Simulation summary

Crystal	Symmetry	Case	lab value	Theory	Remark	Result
AlCoNb₂S₂	Pm	uniaxial [100] strain of -1%	-	PBE	-	longest distance from Nb to its first shell of neighbours 2.785 Å; mean transverse strain 0.241 %
rutile-type CoF₂	-	-	ordered moment 2.57 μB (for Co, at a low temperature)	WC	-	largest spin moment on one atom 2.683 μB
cubic TaKO₃	-	under biaxial strain of -3.6% in the (001) plane, other dimensions fixed	unstrained TaKO3 (Pm-3m): highest zone-centre phonon 546 cm⁻¹ (single crystal, 300 K, hyper-Raman scattering)	PBEsol	without LO-TO splitting	highest zone-center phonon frequency 695 cm⁻¹
InAl2GaSe6	-	sheet, +1.2% biaxial strain in its plane	-	optB88-vdW	-	hole mass (harmonic mean over directions) 0.540 m_e
GeSb2Te4	R3m	-	GeSb2Te4 (stable, layered, R-3m): density 6.467 g/cm³ (calculated from lattice parameters)	rev-vdW-DF2	-	lattice constant a 4.282 Å; lattice constant c 41.23 Å; density 6.289 g/cm³; mean distance to the nearest neighbour 2.993 Å; shortest distance from Sb to its first shell of neighbours 3.013 Å; longest distance from Sb to its first shell of neighbours 3.209 Å
Pd₂GeSi	Pmma	-	-	PBE	-	density of states within about 0.2 eV of the Fermi level 0.256 states/eV per atom
Zr₂CaPbO₆	I4̄2m	-	-	r2SCAN	-	density 6.397 g/cm³; mean distance to the nearest neighbour 2.186 Å; lattice constant a 5.716 Å; lattice constant c 8.352 Å; mean distance from the Pb site to its 8 nearest neighbours 2.763 Å
Zr₂MoHfS₈	C2/m	-	-	MACE-MPA-0 (machine-learned potential)	-	bulk modulus 36 GPa
Al₂AgKF₈	Cmmm	-	-	PBEsol	-	density 3.874 g/cm³; mean distance to the nearest neighbour 1.963 Å; lattice constant a 7.025 Å; lattice constant b 7.028 Å; lattice constant c 6.127 Å; mean distance from the Ag site to its 8 nearest neighbours 2.792 Å
Ti₃ZrO₈	P1	+0.5% (001) biaxial strain	-	GFN1-xTB (tight binding)	doubtful: it relaxed to a cell whose proportions differ from the given one's by over 8%	calculated smallest direct gap 2.248 eV
Mg2H2O3	-	sheet, +3% biaxial strain in its plane	-	PBEsol	-	height between the outermost atoms 6.375 Å; shortest distance from O to its first shell of neighbours 0.969 Å; longest distance from O to its first shell of neighbours 2.184 Å
AgCuIn	I4mm	+0.5% uniaxial strain along [001]	-	r2SCAN	-	volume 16.9 Å³ per atom